Computed values

Formula & Symmetry & System & measured & Functional & Atomic volume [Å³/atom] \\
\hline
chalcopyrite CuGaSe2 & I-42d & +1% biaxial strain in the (001) plane & unstrained CuGaSe2 (I-42d): volume 21.76 Å³/atom (293 K, diffraction) & MACE-MPA-0 (machine-learned potential) & 22.9 \\
Ni6CoMn & P4/mmm & (001) plane strained biaxially by +1.6% & - & MEAM (force field) & 11.3 \\
ordered CuIn0.5Al0.5O2 & R-3m & [0001] axis strained uniaxially by +2% & - & MACE-MPA-0 (machine-learned potential) & 12.4 \\
Ge2SnTiO6 & R3m & - & - & DFT (PBE) & 13.4 \\